Calculated properties

We ran PBE+D3(BJ) on defect chalcopyrite HgGa2Se4 (I-4) (-2% biaxial strain in the (110) plane) and found that its mean electron effective mass is 0.11 electron masses.
We ran r2SCAN meta-GGA on Ir2CoO6 (C2/c) and found that its net magnetic moment is 0.33 μB per atom.
When CeZr (R-3m) ((0001) plane strained biaxially by +1.5%, remaining dimensions unchanged) is calculated with DFT (PBEsol), the mean distance to the nearest neighbour is 3.255 Å, the shortest distance from Ce to its first shell of neighbours is 3.255 Å and the longest distance from Ce to its first shell of neighbours is 3.277 Å.
We ran SCAN on a sheet of Mn2AsPS6 (+6% biaxial strain in its plane) and found that its largest spin moment on one atom is 4.130 μB.
When NbZr3O8 (I4/mmm) is calculated with DFT (PBE) (remark: doubtful), the density of states within about 0.4 eV of the Fermi level is 0.338 states/eV per atom.
We ran ADP (force field) on hexagonal close-packed Ni and found that its volume is 10.9 Å³ per atom. In experiments on Ni (Fm-3m), the volume is 10.94 Å³/atom (293 K, diffraction).
We ran DFT (PBEsol) on TiTaO4 (Cmmm) ((100) in-plane biaxial strain of +0.5%) and found that its volume is 11.2 Å³ per atom.
When Mg2ZrSnO6 (P4/mmm) is calculated with AM05, the mean electron effective mass is 0.26 electron masses.